Calculated properties

NbN (space group P-3m1), O substituting for N, 1 in 18 by r²SCAN → density of states within about 0.4 eV of the Fermi energy 0.315 states/eV per atom
magnesium tin nitride (space group P-6m2), neutral Li interstitial, 32-atom cell, from the pure elements by r²SCAN (remark: doubtful: it includes the strain energy of another functional's geometry) → E_form 0.00 eV
Ca2ZrRuO6 (space group I4/m) by HSE → maximum atom-resolved spin moment 1.168 μ_B
Mo2GaC MAX phase, substitutional W on the Mo site, 6.25% W by GGA-PBEsol → density of states within about 0.4 eV of the Fermi energy 0.576 states/eV per atom
HfZrTaNb2N5 (space group Imm2) by SCAN (remark: doubtful: it includes the strain energy of another functional's geometry) → Zr2TaNb2N5–Hf2TaNb2N5 mixing energy (Imm2 endmembers as reference) -0.584 meV per atom
InAlPAs (space group R3m), (11-20) slab, 8.1 Å film by GGA-PBEsol → conduction band minimum below the vacuum level 4.09 eV
In3AsSb2 (space group I-4m2), (100) slab, 4.5 Å film by r²SCAN → conduction band minimum below the vacuum level 3.88 eV
GeSi4 (space group C2/m), (001) slab, 8.3 Å film, hydrogen-capped by HSE06@PBE → conduction band minimum below the vacuum level 3.26 eV
PbBiSbO3S3 (space group P1) by LAK (remark: doubtful) → electron band mass 0.69 m_e
GaTe, sheet by GGA-PBE → conduction band minimum below the vacuum level 3.87 eV
SnGeSe2 (space group Pmc21), sheet, 1 layer by DFT-LDA → computed E_g^dir 1.125 eV
Hf2ZrC3 (space group P-3m1), (10-10) slab, 8.6 Å film by WC (remark: doubtful: it includes the strain energy of another functional's geometry) → surface energy γ 4.20 J/m^2
VCrB4 (space group Immm) by optB86b-vdW (remark: doubtful: it includes the strain energy of another functional's geometry) → VB2–CrB2 mixing energy (P6/mmm endmembers as reference) -5.335 meV per atom
1T-SnSe2 (space group P-3m1), Bi substituting for Sn, 1 in 9 by r2SCAN+D3(BJ) → unit cell dimension a 3.848 Å, c 6.208 Å, mean dopant–neighbour distance over the 6 closest atoms 2.846 Å, relative variation of the volume per atom 0.937 %
Hg3Mg3Se4S2 (space group Cm) by GGA-PBEsol → average bond length from S to its 4 closest atoms 2.503 Å, average bond length from Se to its 4 closest atoms 2.617 Å
Hf2TiN3 (space group P-3m1), (10-10) slab, 5.4 Å film by GGA-PBE (remark: doubtful: it includes the strain energy of another functional's geometry) → surface energy γ 2.66 J/m^2
TiGeO4 (space group Pnc2) by GGA-PBE → unit cell dimension a 4.892 Å, lattice parameter b 4.518 Å, c 5.447 Å
Hf3ZrSe8 (space group C2/m) by rev-vdW-DF2 → formation energy -1.37 eV per atom
LaRu3Si2 (space group P6/mmm) by SCAN (remark: doubtful: the average over energy may be far from the value at the Fermi level itself, and can even change the other way) → density of states within about 0.4 eV of the Fermi energy 0.791 states/eV per atom
Hf3TiO8 (space group C222), neutral Hf vacancy defect (site 2 of 2), 36-atom cell, from the pure elements by GGA-PBE → E_form 16.71 eV
Ruddlesden-Popper Sr2MnO4, substitutional Fe on the Mn site, 1 in 4 by DFT-LDA (remark: doubtful: the moment doesn't fit the electron count, so bands are partly filled on this k-mesh) → computed largest spacing between adjacent energy levels near the Fermi level 0.320 eV, computed electronic gap between occupied and empty levels 0.000 eV
W3MoSe4Te4 (space group Cm), neutral Se self-interstitial, 24-atom cell by HSEsol (remark: doubtful) → net μ_spin per cell 0.000 μ_B
Pt2GeSi (space group Pmma) by PET-OMAD-S (machine-learned potential) (remark: without LO-TO splitting) → top zone-centre optical mode 339 cm^-1
3R-copper indium oxide by PBE+D3 → volume per atom 14.3 Å³ per atom [experiment: volume 13.60 Å³/atom (diffraction)]